DFT results

Calculations on monoclinic SnSc2ZnN4 (space group Pm) with LAK yield a volume per atom of 14 Å^3/atom.
Calculations on Ni2PTe2 (space group P63/mmc) with r²SCAN+D3(BJ) yield a volume per atom of 19 Å^3/atom.
Calculations on monoclinic ZrHf7C2N2 (space group C2) with r²SCAN yield a volume per atom of 16 Å^3/atom.
With r²SCAN, we obtain for orthorhombic Al4InP4Sb (space group Imm2) a volume per atom of 23 Å^3/atom.
Calculations on tetragonal SnCo2Mn2Ti2Ge (space group P-4m2) with PBEsol yield a volume per atom of 13 Å^3/atom.
With PET-MAD-S 1.6 (machine-learned potential), we obtain for trigonal Sr2RaS3 (space group P-3m1) a volume per atom of 30 Å^3/atom.
Calculations on monoclinic RhAsP (space group P21) with PBEsol yield a volume per atom of 16 Å^3/atom.
With r²SCAN+D3(BJ), we obtain for B4TeSe3S4 (space group P1) a volume per atom of 24 Å^3/atom.
With PBEsol, we obtain for Ti3AlC (space group R-3m) a volume per atom of 14 Å^3/atom.
Calculations on orthorhombic Cs4H2FBr (space group Pmmm) with HSE06 yield a volume per atom of 37 Å^3/atom.
With r²SCAN, we obtain for tetragonal PbSnPd4Sc4 (space group P4/m) a volume per atom of 19 Å^3/atom.
Calculations on orthorhombic In2CuAsTe2 (space group F222) with r²SCAN yield a volume per atom of 30 Å^3/atom.
Experimentally, TaSe2 (P63/mmc) has a volume of 21.75 Å³/atom (diffraction). With rev-vdW-DF2, we obtain for TaSe2 (space group Cmcm) a volume per atom of 22 Å^3/atom.
Calculations on tetragonal AlGaPt6 (space group P4/mmm) with PBEsol yield a volume per atom of 15 Å^3/atom.
Calculations on monoclinic Cu3Co3Ta2 (space group Cm) with PBEsol yield a volume per atom of 12 Å^3/atom.
With PBEsol, we obtain for orthorhombic ZrAgScS4 (space group Imma) a volume per atom of 21 Å^3/atom.
Calculations on Mg2TeS (space group Cmmm) with PET-MAD-S 1.6+D3(BJ) (machine-learned potential) yield a volume per atom of 28 Å^3/atom.
With r²SCAN, we obtain for orthorhombic Ru2YCP (space group Cmcm) a volume per atom of 15 Å^3/atom.
Calculations on Ti2ZnO (space group Cmcm) with PBEsol yield a volume per atom of 12 Å^3/atom.
With PBEsol, we obtain for triclinic BiRbH (space group P-1) a volume per atom of 32 Å^3/atom.
Calculations on Pb6SeS3Te2 (space group C2) with HSE06 yield a volume per atom of 30 Å^3/atom.
With r²SCAN, we obtain for tetragonal Ga4Co5Fe (space group P4/mmm) (remark: doubtful) a volume per atom of 12 Å^3/atom.
With PBEsol, we obtain for tetragonal GaNiRuV (space group I-4m2) a volume per atom of 13 Å^3/atom.
Calculations on B6P5N (space group P-62m) with rev-vdW-DF2 yield a volume per atom of 16 Å^3/atom.
With r²SCAN+D3(BJ), we obtain for NbSn2Se3S3 (space group Cm) a volume per atom of 24 Å^3/atom.
Measurements on In2Ba3O6 (I4/mmm) find a volume of 17.33 Å³/atom (diffraction). With MACE-MPA-0 (machine-learned potential), we obtain for tetragonal In2Ba3O6 (space group I4/mmm) a volume per atom of 18 Å^3/atom.
Calculations on tetragonal AgPdCa4 (space group P4/mcc) with LDA yield a volume per atom of 26 Å^3/atom.
Calculations on IrNi5Zn4 (space group P4/mmm) with PBEsol yield a volume per atom of 12 Å^3/atom.
With r²SCAN, we obtain for tetragonal NiCo4 (space group I4/m) a volume per atom of 11 Å^3/atom.
With MACE-MPA-0 (machine-learned potential), we obtain for orthorhombic CaO3 (space group Aea2) a volume per atom of 13 Å^3/atom.
With SevenNet-l3i5 (machine-learned potential), we obtain for monoclinic Ga2Cu4Au5 (space group C2/m) a volume per atom of 15 Å^3/atom.
With r²SCAN, we obtain for monoclinic Nb2Ti2CN3 (space group C2/m) a volume per atom of 10 Å^3/atom.